Computed values

TaW5 (Cmmm, No. 65), at 3 GPa by HSE06 hybrid DFT -> mean atomic volume 16.0 Å3/atom
L10 IrMn (P4/mmm, No. 123) by GGA-PBEsol -> mean atomic volume 12.6 Å3/atom; vs lab value: volume = 13.53 Å³/atom (diffraction)